{"compound": "HfCrN2", "space_group": "P-6m2", "method": "WC", "calculated band gap [eV]": 0.00}
{"compound": "Ge3Si3N8", "space_group": "Pm", "system": "-2% (010) biaxial strain", "method": "HSE06@PBE", "calculated band gap [eV]": 4.99}
{"compound": "GeO2", "space_group": "P42/mnm", "system": "on the lattice of TiO2", "method": "GW (G₀W₀@PBE)", "calculated band gap [eV]": 2.19, "experimental value": "unstrained GeO2 (rutile, P42/mnm): band gap = 4.68 eV (10 K, optical absorption)"}
{"compound": "CuPt-ordered GaAlAs2", "system": "uniaxially strained by -1.5% along [0001]", "method": "DFT (PBE)", "calculated band gap [eV]": 0.60}
{"compound": "CuGaW2O8", "space_group": "P2", "system": "uniaxially strained by -3.6% along [001]", "method": "PBE0", "calculated band gap [eV]": 2.27}
{"compound": "Ba2ZrTiO6", "space_group": "Fm-3m", "system": "uniaxially strained by -2.4% along [001]", "method": "DFT (PBEsol)", "calculated band gap [eV]": 2.31, "experimental value": "unstrained Ba2ZrTiO6 (alloy, Pm-3m): band gap = 3.3 eV (diffuse reflectance)"}
{"compound": "HfZrO4 (HZO)", "space_group": "Cmmm", "system": "uniaxially strained by +1% along [100]", "method": "HSE06@PBE", "calculated band gap [eV]": 5.59}
{"compound": "K2TaNbO6", "space_group": "P4/mmm", "method": "PBE0@PBE", "calculated band gap [eV]": 4.24, "experimental value": "KTa0.5Nb0.5O3 (alloy): band gap = 3.6 eV"}
{"compound": "Ga3P2As", "space_group": "I-4m2", "method": "PBE0", "calculated band gap [eV]": 2.60}
{"compound": "PbSi7C8", "space_group": "P3m1", "method": "DFT (r2SCAN)", "calculated band gap [eV]": 0.17}
{"compound": "HfZr4N5", "space_group": "Immm", "method": "SCAN", "calculated band gap [eV]": 0.00}
{"compound": "Zr2Ta5C7", "space_group": "C2/m", "system": "uniaxially strained by -0.8% along [001]", "method": "DFT (PBEsol)", "calculated band gap [eV]": 0.00}